Task: estimate the PBEsol result for Ga2AsSb (R3m) (-1% biaxial strain in the (10-10) plane).
Answer: density of electronic states g(E) within roughly 0.2 eV on either side of the Fermi level 0.032 states/eV per atom, strain-induced change in total energy 2.056 meV per atom and average in-plane normal stress (+ tensile, − compressive) -1.212 GPa

Task: estimate the MACE-MPA-0 (machine-learned potential) result for Ce2NiGe (P21/m).
Answer: E_form -0.53 eV per atom

Task: estimate the rSCAN result for Si9C7 (P3m1) (remark: doubtful: the cell's symmetry or starting geometry may have kept it from a lower structure).
Answer: density of electronic states g(E) within roughly 0.4 eV on either side of the Fermi level 0.183 states/eV per atom

Task: estimate the HSE06 result for Y3AsOS2 (C2/m).
Answer: calculated lowest direct band-gap energy E_dir 0.328 eV

Task: estimate the r2SCAN result for IrPdNi4Ge4Si2 (I4mm) (+2.4% biaxial strain in the (100) plane).
Answer: unit-cell edge length c 11.72 Å, D_calc 8.619 g/cc, average nearest-neighbor distance ⟨dNN⟩ 2.389 Å, shortest Si–neighbor distance in the first coordination shell 2.312 Å, maximum first-shell Si–neighbour separation r_max 2.762 Å and (100) out-of-plane strain -2.248 %

Task: estimate the MACE-MPA-0 (machine-learned potential) result for PtNi2In4 (R-3m) (+1.5% uniaxial strain along [0001]).
Answer: cell volume per atom 20.1 Å3/atom

Q: What does r2SCAN+rVV10 give for PtS2 (P63mc)?
A: The bulk elastic modulus is 51 GPa.

Q: What does HSE06@PBE give for an isolated sheet of Sn2SSe?
A: The calculated band gap Eg is 1.41 eV.

Q: What does HSE06 give for La3Ru2Al3 (C2/m) (remark: doubtful: it includes the strain energy of another functional's geometry)?
A: The E_form is -0.52 eV per atom.

Q: What does HSE06 give for Y2Ni4AlGe3 (P-4m2) (+3% uniaxial strain along [100])?
A: The cell volume per atom is 16.0 Å3/atom.

Task: estimate the HSE06 result for YbPd2Pt (P4/mmm) (-0.8% biaxial strain in the (001) plane) (remark: doubtful: the average over energy may be far from the value at the Fermi level itself, and can even change the other way).
Answer: density of electronic states g(E) within roughly 0.2 eV on either side of the Fermi level 1.078 states/eV per atom

Task: estimate the rev-vdW-DF2 result for alpha-germanium monoselenide (Pnma) (+1.5% uniaxial strain along [010]).
Answer: harmonic average of the effective mass of holes over crystal directions 0.316 m_e, strain-induced change in total energy 0.743 meV per atom and uniaxial stress (tension positive) 0.648 GPa

Task: estimate the PBEsol result for ZnCdTe2 (P-4m2).
Answer: cell volume per atom 31.0 Å3/atom

Task: estimate the r2SCAN result for Nb2Co4Si3 (P-3m1).
Answer: cell volume per atom 12.7 Å3/atom

Task: estimate the LDA result for WIr2Co (Ama2).
Answer: cell volume per atom 13.2 Å3/atom

Task: estimate the PBEsol result for Ge4SSe2Te (P2/m) (at 6 GPa).
Answer: cell volume per atom 20.3 Å3/atom

Task: estimate the PBEsol+DMFT result for MnCo2Pb (Fm-3m).
Answer: largest long-lived d-shell local moment in the paramagnetic state 3.669 μB and largest instantaneous d-shell moment m_inst 3.797 μB

Task: estimate the r2SCAN result for Ir2NiRhAl2 (P4mm) (at 5 GPa).
Answer: cell volume per atom 12.9 Å3/atom

Task: estimate the PBEsol result for LiAgPbSe2 (P2/c).
Answer: cell volume per atom 23.9 Å3/atom

Task: estimate the r2SCAN result for Rb2VBr2I4 (I4/mmm).
Answer: cell volume per atom 38.3 Å3/atom

Task: estimate the LDA result for LiZn2AlSe4 (I-4).
Answer: calculated band gap Eg 1.80 eV

Q: What does r2SCAN+rVV10 give for PdGaF6 (C2/m) (remark: doubtful: the average over energy may be far from the value at the Fermi level itself, and can even change the other way)?
A: The density of electronic states g(E) within roughly 0.2 eV on either side of the Fermi level is 0.659 states/eV per atom.

Q: What does TM give for WCu3 (Immm)?
A: The density of electronic states g(E) within roughly 0.4 eV on either side of the Fermi level is 0.599 states/eV per atom.

Q: What does DD-r2SCANH give for AlGaO3 (C2/c) (-1.6% biaxial strain in the (001) plane)?
A: The calculated band gap Eg is 6.50 eV.
Experiment gives AlGaO3 (alloy, R-3c) a band gap of 6.45 eV (film, XPS energy-loss onset).

Q: What does MACE-MPA-0 (machine-learned potential) give for PtAuS2 (P2/m)?
A: The E_form is -0.17 eV per atom.

Task: estimate the MACE-MPA-0 (machine-learned potential) result for SbGaO2Se (P4mm) (+1.5% biaxial strain in the (001) plane, other dimensions held).
Answer: strain-induced change in total energy 5.226 meV per atom and average in-plane normal stress (+ tensile, − compressive) 3.199 GPa

Q: What does r2SCAN give for Mg5Zr4 (I4/mmm) (+1% biaxial strain in the (110) plane)?
A: The calculated band gap Eg is 0.00 eV.

Task: estimate the HSE06 result for Ag3P11 (Cm) (-1% biaxial strain in the (100) plane).
Answer: strong-absorption edge at α = 10 × 10⁴ cm⁻¹ 2.374 eV, reflectance (589 nm) 34.55 %, real refractive index (589 nm) 3.844, extinction coefficient at 589 nm 0.166, real refractive index (193 nm) 1.936 and extinction coefficient at 193 nm 2.332

Task: estimate the r2SCAN+D3(BJ) result for C28H30O2S2 (P-1) (at 2 GPa) (remark: doubtful: the cell isn't fully relaxed).
Answer: cell volume per atom 8.2 Å3/atom
In experiments on C28H30O2S2 (P-1) at ambient pressure, the volume is 9.95 Å³/atom (293 K, diffraction).

Q: What does PBEsol give for SnGe5N8 (F-43m)?
A: The effective mass of electrons is 0.17 m_e.

Q: What does rev-vdW-DF2 give for W2VS4Se2 (P3m1) (spins alternating (0001) planes)?
A: The calculated band gap Eg is 0.00 eV.

Task: estimate the r2SCAN result for NaBa4Ta3O12 (Im-3m) (+3% shear strain between [110] and [001]).
Answer: calculated lowest direct band-gap energy E_dir 3.457 eV